DFT results

Au4In3Sn [Pmm2, no. 25], -3.6% uniaxial deformation along [001] | CHGNet 0.3.0 (machine-learned potential) | E_strained − E_unstrained: 0.187 meV per atom | tension-positive uniaxial stress: -0.010 GPa
ordered Hf1.5Zr0.5N [Immm, no. 71] | r2SCAN meta-GGA | electronic density of states near the Fermi level (within about 0.4 eV): 0.395 states/eV per atom
Ti2TaVSi8 [C222] | PET-MAD-S 1.6 (machine-learned potential) | heat of formation: -0.5 eV atom⁻¹
ordered InP0.75As0.25 [Cm, no. 8], -1% equibiaxial strain in (010) | HSE06@PBE | calculated band-gap energy: 1.1 eV
rock-salt aluminium arsenide [Fm-3m, no. 225], -1.5% equibiaxial strain in (001) | PET-OMAD-S (machine-learned potential) | volume per atom: 18 Å^3/atom [observed: unstrained AlAs (F-43m): volume 22.67 Å³/atom (diffraction)]
ScBP2 [P-3m1, no. 164], +1.5% uniaxial deformation along [0001] | DFT-LDA | electronic density of states near the Fermi level (within about 0.2 eV): 0.488 states/eV per atom
ordered Ta0.5Nb0.5W [P2/m, no. 10] | DFT-LDA | electronic density of states near the Fermi level (within about 0.2 eV): 0.662 states/eV per atom
Zn2AsI [R3m, no. 160], ε_biax = +2% in the (0001) plane, all other strains zero | DFT (PBEsol) | mean nearest-neighbour distance: 2.488 Å | shortest bond length from As to its first coordination sphere: 2.348 Å | first-shell As bond distance (max.): 2.449 Å
VAsO5 (vanadium(V) oxide arsenate) [P-1, no. 2], +3% equibiaxial strain in (001) | PBE+D3(BJ) | volume per atom: 16 Å^3/atom [observed: unstrained VAsO5 (P21/c): volume 11.92 Å³/atom (298 K, diffraction)]
ordered Na0.75Li0.25S [P-3m1, no. 164], -2.4% equibiaxial strain in (0001) | mBJ | calculated band-gap energy: 2.4 eV
ordered Ga0.5Al1.5O3 [Cm, no. 8] | DFT (PBE) | heat of formation: -2.7 eV atom⁻¹
YMoSe3 [P3m1, no. 156], ε_biax = +3.6% in the (0001) plane, all other strains zero | DFT (PBE) | electronic density of states near the Fermi level (within about 0.2 eV): 0.467 states/eV per atom | spin polarisation in the vicinity of the Fermi level: -40.42 % | maximum local spin moment: 1.353 μB